Computed values

- C54 Al2Ru, neutral lithium interstitial defect, 24 atoms per supercell: mBJ calculated widest gap near the Fermi level 0.249 eV, calculated gap between filled and empty levels 0.000 eV [lab value: undoped Al2Ru (Fddd): band gap 0.3 eV (polycrystal, 95% dense, Arrhenius fit of resistivity above 500 K)]
- GeBi2Sb2Se7 (P3m1), Sn substituting for Bi (site 1 of 2), 1 in 6: rVV10 lattice constant a 4.150 Å, lattice constant c 22.42 Å, mean distance from the doped site to its 6 nearest neighbours 2.977 Å, change in volume per atom -0.720 %